Simulation summary

Y5AlN6 [P-6m2, hexagonal] by HSE06@PBE => calculated energy band gap 2.06 eV
Sr2HfSnO6 [I4/m], -3% uniaxial strain along [110], other dimensions held by vdW-DF => calculated energy band gap 4.21 eV
BiSb3Te6 [Pm, monoclinic] by RPBE+D3 (remark: doubtful: so small a gap may close between the k-points) => calculated energy band gap 0.03 eV; vs measured: BiSb3Te6 (alloy, R-3m): band gap = 0.17 eV (FTIR absorption edge)
1T-SnSSe by B3PW91 => calculated energy band gap 1.83 eV; vs measured: SnSSe (alloy, P-3m1): band gap = 1.59 eV (nanostructure, diffuse reflectance)
ordered Hg2SnS2.5Te0.5 [P3m1, trigonal] by r²SCAN+D3(BJ) => calculated energy band gap 0.00 eV
ordered InTe0.5Se0.5 [Cm, monoclinic] by DFT (LDA) (remark: doubtful: the gap is so narrow that the bands may be crossed or inverted) => calculated energy band gap 0.08 eV
Zr2Fe2AsI [R3m, rhombohedral], strained +1.2% in shear between [1-100] and [0001] by rev-vdW-DF2 => calculated energy band gap 0.49 eV
KBiSn2O6 [Amm2], +1% uniaxial strain along [010] by DFT-PBE => calculated energy band gap 0.91 eV
orthorhombic Cu2GeSe3 [Imm2], -0.5% biaxial strain in the (001) plane by DFT-PBEsol => calculated energy band gap 0.00 eV; vs measured: unstrained Cu2GeSe3 (Imm2): band gap = 0.8 eV
ScNbCo2Bi2 [R3m, rhombohedral] by DFT-PBEsol => calculated energy band gap 0.89 eV
GeSi2N4 [Pm] by HSE06@PBE => calculated energy band gap 5.24 eV
Hg3SeTe2 [P3m1, trigonal], cell parameters taken from Cd3SeTe2 by DFT-HSE06 => calculated energy band gap 0.00 eV